First-principles data

HSE06 hybrid DFT run on InO₆Sr₂Ta [P2₁/c, #14] finished: calculated energy band gap = 5.86 eV [experiment: band gap 3.84 eV (powder, diffuse reflectance)]
r2SCAN+rVV10 run on Ca2MgAs2 [Cmc21] finished: calculated energy band gap = 1.61 eV
r2SCAN+U run on LiNbO3-type FeO₃Sc(11-20) finished: surface energy = 1.56 J/m²
r2SCAN meta-GGA run on Ga₂SSi [I-42d, #122] finished: κ_lat along the a axis at room temperature from the phonon Boltzmann equation in r2SCAN = 12.84 W/m-K, κL along b at room temperature (r2SCAN, phonon BTE) = 12.84 W/m-K, c-axis κ_lat at room temperature from first-principles Boltzmann transport (r²SCAN) = 13.38 W/m-K, phonon mean-free-path at a normalised accumulated thermal conductivity of 0.5 at room temperature (Peierls–Boltzmann equation, r²SCAN) = 179.5 nm, average lattice thermal conductivity κL at room temperature without isotope scattering (Boltzmann transport equation, r2SCAN) = 13.21 W/m-K, τ_4ph⁻¹/τ_tot⁻¹ for heat-carrying modes (r2SCAN-BTE, T = 300 K) = 9.2 %
r2SCAN meta-GGA run on Tm6Ni2Ga [Immm] (remark: 4f moments left out) finished: magnetization M = 0.00 μ_B/atom
r2SCAN meta-GGA run on ordered Mg₀.₂Zn₀.₈Te [P3m1, #156] finished: V/N = 29.6 Å³ per atom
strained cells' levels (r2SCAN, without spin-orbit coupling) run on CaI₄Sn [C2/m, #12] finished: deformation potential Ξ of the conduction band = 1.9 eV
r2SCAN+rVV10, with independent particles run on Bi₂SnZn [I-42d, #122] finished: optical constant k of the film at 193 nm = 1.98, 193 nm refractive index (RI) of the film = 0.82